pyrochlore Ca2Sb2O7: calculated and measured properties

Volume: expt.: 12.27 Å³/atom (diffraction) | calculated: r²SCAN+U 12.58 Å³/atom; HSEsol 12.26 Å³/atom; r²SCAN 12.58 Å³/atom; r²SCAN+rVV10 12.48 Å³/atom; HSE 12.54 Å³/atom
Lattice constant a: expt.: 10.32 Å (pyrochlore) | calculated: r²SCAN 10.34 Å